| crystal | symmetry | case | method | mean atomic volume [A^3/atom] | experiment |
|---|---|---|---|---|---|
| Ni5Cu7 | P3m1 | under 1.5 GPa pressure | MACE-MPA-0 (machine-learned potential) | 11 | - |
| Al8PAs5Sb2 | R3m | (11-20) in-plane biaxial strain of -0.5% | PET-OMat-S (machine-learned potential) | 25 | - |
| C2H9N11O8 | C2/c | at 2 GPa | rVV10 | 9 | C2H9N11O8 (C2/c) at ambient pressure: volume 9.46 Å³/atom (298 K, diffraction) |
| HfZr4Zn5 | P4/mmm | +1.6% uniaxial strain along [100] | HSE06 | 18 | - |
| Sc5HfCu4 | P4/mmm | - | PBEsol | 18 | - |
| silica | P21 | - | PET-MAD-S 1.6 (machine-learned potential) | 15 | SiO2 (P3121): volume 12.58 Å³/atom (diffraction) |
| NaLiSc2S4 | P3m1 | - | PBEsol | 19 | - |
| greenockite (cadmium sulfide) | - | uniaxial [1-100] strain of +0.5% | r2SCAN | 26 | unstrained CdS (P63mc): volume 25.12 Å³/atom (diffraction) |